Computed values

1. BiNbO$_{4}$ [Cmc2$_{1}$, #36]: HSE06 hybrid DFT calculated least direct gap 3.93 eV; vs measured: BiNbO4 (P-1): band gap 3.36 eV (powder, diffuse reflectance)
2. ordered ReGa$_{0.5}$Al$_{0.5}$Si(102) slab [P4mm, #99]: r2SCAN meta-GGA (remark: may be polar) surface energy 2.43 J/m²
3. KSbO3 [R-3]: PBE0 calculated band gap 5.44 eV
4. ordered Cs$_{0.5}$K$_{0.5}$Si [P23, #195]: HSE06 hybrid DFT calculated least direct gap 1.69 eV
5. LiReO$_{4}$ [P4$_{2}$/nmc, #137]: r2SCAN meta-GGA density 4.82 g/cm³, energy above competing phases 25 meV/atom, cohesive energy 5.39 eV/atom; vs measured: LiReO4 (P-1): density 4.81 g/cm³
6. Ca$_{3}$Al$_{2}$As$_{2}$P$_{2}$ [C2/c, #15], carriers: holes: HSE06 with spin-orbit coupling where it matters, averaged at 300 K, over all directions mean hole mass in HSE06 0.38 mₑ
7. La$_{3}$Sb$_{2}$Se$_{3}$ [P4/nmm, #129]: r2SCAN meta-GGA bulk modulus 58 GPa
8. Lu$_{6}$WO$_{12}$ [R$\bar{3}$, #148]: HSE06 hybrid DFT calculated least direct gap 4.59 eV, density 9.68 g/cm³, energy above competing phases -8 meV/atom
9. wolframite-type ZnMoO$_{4}$: r2SCAN meta-GGA density 5.72 g/cm³, energy above competing phases -26 meV/atom, cohesive energy 5.06 eV/atom; vs measured: ZnMoO4 (P-1): density 4.34 g/cm³
10. Sr$_{2}$NiO$_{4}$(001) slab [I4/mmm, #139]: r2SCAN meta-GGA surface energy 0.60 J/m²
11. SbO(PO4) [C2/c]: r2SCAN meta-GGA magnetic moment 0.00 μB per atom
12. NaMn4CoBi4 [C2/m]: r2SCAN meta-GGA volume 22.7 Å³ per atom
13. Ti2Mo4CoAl [R-3m], (01-18) surface: r2SCAN meta-GGA surface energy 2.45 J/m²
14. Bi2CuB2O7 [#113]: HSE06+D3 calculated least direct gap 2.83 eV, density 7.58 g/cm³, energy above competing phases 50 meV/atom
15. Ti$_{3}$Ge(101) slab [I$\bar{4}$, #82]: r2SCAN meta-GGA surface energy 1.89 J/m²
16. Ac$_{3}$Se$_{4}$(310) slab [I$\bar{4}$3d, #220]: r2SCAN meta-GGA surface energy 0.65 J/m²
17. Ca$_{12}$Te$_{4}$O$_{25}$ [P1, #1]: r2SCAN meta-GGA density 4.04 g/cm³, energy above competing phases 25 meV/atom, cohesive energy 5.10 eV/atom
18. MgNi$_{2}$H$_{3}$ [Cmce, #64]: r2SCAN meta-GGA shear modulus 63 GPa, Young's modulus 163 GPa
19. BaPbSnTeSe$_{2}$ [Pmn2$_{1}$, #31]: r2SCAN+rVV10 shear modulus 21 GPa, Young's modulus 53 GPa
20. CuHgTeI [Pna21]: r2SCAN+rVV10 shear modulus 11 GPa, Young's modulus 30 GPa
21. Cr$_{2}$GeO$_{6}$(110) slab [P4$_{2}$/mnm, #136]: r2SCAN meta-GGA work function 6.49 eV
22. RhPt$_{2}$ [I4/mmm, #139]: r2SCAN+rVV10 shear modulus 101 GPa, Young's modulus 269 GPa
23. ordered MgIn$_{0.5}$Al$_{1.5}$Te$_{2}$Se$_{2}$ [P2, #3]: HSE06 hybrid DFT calculated least direct gap 2.48 eV, calculated band gap with spin-orbit coupling 2.33 eV
24. Ni2Mn2Th5N9 [Immm]: r2SCAN+rVV10 density 10.50 g/cm³, energy above competing phases 57 meV/atom, cohesive energy 6.49 eV/atom, states at Fermi level 0.16 per eV per atom
25. Sr$_{4}$Sb$_{2}$O [Pnma, #62]: HSE06 hybrid DFT calculated band gap 1.71 eV
26. ScHf$_{7}$TiN$_{11}$ [Cm, #8]: r2SCAN meta-GGA bulk modulus 236 GPa
27. SrSnTe$_{2}$ [R$\bar{3}$m, #166]: r2SCAN meta-GGA magnetic moment 0.00 μB per atom
28. W4O11 [P2/m]: r2SCAN meta-GGA bulk modulus 133 GPa
29. WReOs$_{2}$ [Cmcm, #63]: r2SCAN meta-GGA shear modulus 197 GPa, Young's modulus 505 GPa
30. Y3BiO6 [P-1]: r2SCAN meta-GGA bulk modulus 67 GPa
31. CsRh$_{4}$Al$_{2}$Si$_{2}$ [P4/mmm, #123]: r2SCAN meta-GGA volume 19.3 Å³ per atom
32. Sc$_{3}$Hg$_{2}$N$_{2}$ [R$\bar{3}$m, #166]: r2SCAN+rVV10 magnetic moment 0.00 μB per atom